diamond-cubic germanium (Fd-3m) | r2SCAN | V/N: 22.9 Å^3/atom [experiment: volume 22.63 Å³/atom (diffraction)]
sodium metaborate (P21/c) | SevenNet-l3i5 (machine-learned potential) | formation energy: -2.25 eV/atom [experiment: NaBO2 (R-3c): formation enthalpy -975.7 kJ/mol (298 K)]
zincblende gallium antimonide(110) slab (F-43m), 6.6 Å slab | HSE06 | calculated minimum direct energy gap: 1.065 eV [experiment: bulk GaSb (F-43m): band gap 0.67 eV (298 K)]
ZrBe5 (R32) | PW91 | V/N: 11.7 Å^3/atom
Ge7C (Cm) | PBE+D3 | calculated E_gap: 0.00 eV
MoOSe (P213), neutral Se vacancy, 24-atom host supercell | PBEsol (remark: doubtful: the average over energy may be far from the value at the Fermi level itself, and can even change the other way) | DOS within ~0.4 eV of EF: 0.625 states/eV per atom
B-type yttria(100) slab, 18.2 Å slab | PBEsol | E_vac − E_CBM: 1.56 eV [experiment: Y2O3 (Ia-3): electron affinity 1.84 eV]
GaTlGe2Te2 (R3m), nanosheet, 1-layer | r2SCAN+rVV10 (remark: doubtful: so small a gap may close between the k-points) | calculated E_gap: 0.02 eV
Sn2Ni3Sb2 (C2/m) | PBEsol | V/N: 17.8 Å^3/atom
CoAl7 (C2/m), (010) surface, 4.3 Å film | PBEsol | mean nearest-neighbour distance: 2.604 Å | slab thickness between the outermost nuclei: 2.964 Å | closest atom–atom distance: 2.148 Å
Hf3GeO8 (C2/m) | PBEsol | average distance from Hf to its 6 nearest neighbors: 2.070 Å
Al2NP (R3m) | PBE | lowest zone-centre optic mode frequency (negative when imaginary): 151.3 1/cm
MnCrTe2(11-20) slab (P-3m1), 6.1 Å slab | PBEsol | mean nearest-neighbour distance: 2.662 Å | slab thickness between the outermost nuclei: 4.188 Å | closest atom–atom distance: 2.638 Å
W7NbC8 (Fm-3m) | PBEsol | V/N: 10.3 Å^3/atom
KLaO2 (R-3m), Ba substituting for La, 1 in 7 | BLYP | calculated largest spacing between adjacent energy levels near the Fermi level: 3.898 eV | calculated HOMO-LUMO energy gap ΔEHL: 0.000 eV
La5LiSi4 (Amm2) | r2SCAN+D3(BJ) (remark: doubtful: it includes the strain energy of another functional's geometry) | alloy formation enthalpy from the P4/mbm parent compounds La3Si2 and Li3Si2: 28.91 meV/atom